{"compound": "cubic diamond (C)", "system": "+1% isotropic strain within the (110) plane", "method": "DFT-r2SCAN", "volume [Å^3/atom]": 5.7, "experimental value": "unstrained C (Fd-3m): volume = 5.67 Å³/atom (313 K, diffraction)"}